Calculated properties

Compound, Symmetry, System, observed, Method, Result
Li4AuBr5, R3m, -, -, PBEsol, harmonic average of the effective mass of holes over crystal directions 0.863 m0
WAlO4, Cmmm, uniaxial [001] strain of -4.5%, unstrained WAlO4 (C2/m): volume = 9.78 Å³/atom (diffraction), HISS, average volume per atom 9.5 Å³ per atom